rVV10 run on MoS6SnW (Cm) finished: computed band gap = 0.23 eV
HSE06 run on InV2 (I4/mmm), +1.5% strain applied along the [001] axis finished: computed band gap = 0.00 eV
r²SCAN run on AgTaW2Mo4 (P4/mmm) finished: computed band gap = 0.00 eV
LDA run on ordered Sc0.5Al0.5N (R-3m), +3% (0001) biaxial strain finished: computed band gap = 0.38 eV
HSE06 run on Al2As2GaP (P3m1) finished: computed band gap = 1.96 eV
HSE06 run on O3Sc2 (R-3) finished: computed band gap = 5.91 eV [observed: O3Sc2 (Ia-3): band gap 6.0 eV (approximate)]
r²SCAN run on BaAu2SiTe3Se (P1), +1.6% uniaxial strain along [100], other dimensions held finished: computed band gap = 0.87 eV
HSE03 run on Au4BiIn4Sb3 (P-43m) finished: computed band gap = 0.00 eV
HSE12s run on BaCu2SiSe2Te2 (C2) finished: computed band gap = 1.91 eV
r2SCAN+D3(BJ) run on ordered Ba0.5Sr0.5Zn2O3 (C2/m) finished: computed band gap = 2.01 eV
rVV10 run on Br6GeK2Pb (R3), at p = 3 GPa finished: computed band gap = 1.89 eV
HSE06 run on Ca3F2Sn (Cmcm), -0.8% (001) biaxial strain finished: computed band gap = 1.44 eV
rev-vdW-DF2 run on ordered TiPtGe0.75Si0.25 (Amm2) finished: computed band gap = 0.95 eV
LDA run on Al2AsGaSb2 (P3m1) finished: computed band gap = 0.00 eV
HISS+SOC run on AgVZn2 (P4/mmm) finished: computed band gap = 0.00 eV
GW (G0W0 from r2SCAN) run on S5Sr6Te (C2/m), in the Ba6S5Te lattice finished: computed band gap = 4.01 eV
GW (G0W0 from HSE06) run on AgF6Na (R-3), +1% strain applied along the [1-100] axis finished: computed band gap = 6.08 eV
MGGAC run on AlGaNP (P2221) finished: computed band gap = 0.20 eV
HSE06 run on LiLu2RuO6 (P21/c), -2.4% uniaxial strain along [010] finished: computed band gap = 2.22 eV
r²SCAN run on NaLi5TePo2 (Imm2) finished: computed band gap = 2.67 eV
LDA run on rhombohedral Al4C3 (R-3m) finished: computed band gap = 1.31 eV [observed: band gap 2.3 eV (single crystal, optical absorption)]
WC run on Ag2CuTaTe4 (P-42m) finished: computed band gap = 1.14 eV
PBEsol+SOC run on ordered W0.75Mo0.25S1.25Se0.75 (P3m1) finished: computed band gap = 0.57 eV
DD-r2SCANH run on PtS3Se3Sn2 (P3m1) finished: computed band gap = 0.96 eV
HSE06 run on ordered BaZn2AlSi0.5Ge0.5 (Amm2), -1.5% strain applied along the [001] axis finished: computed band gap = 0.00 eV
HSE06 run on PdPtSi2Zr2 (P-6m2) finished: computed band gap = 0.00 eV
GW (G0W0 from HSE06) run on OSr (P42/mnm) finished: computed band gap = 4.18 eV [observed: OSr (Fm-3m): band gap 5.77 eV]
PBEsol run on Sr4CaS5 (I4/mmm) finished: computed band gap = 2.26 eV
HSE06 run on La4Te3SeS3 (C2), on the lattice of Y4Te3SeS3 finished: computed band gap = 2.07 eV
HSE06 run on Co2V3Zr (Fmm2) finished: computed band gap = 0.00 eV
ωB97X run on Au2Cs2HfSSe3 (P1), in the Cs2Ag2HfSe3S lattice finished: computed band gap = 6.09 eV
optB88-vdW run on Mo4TaTi (P-3m1) finished: computed band gap = 0.00 eV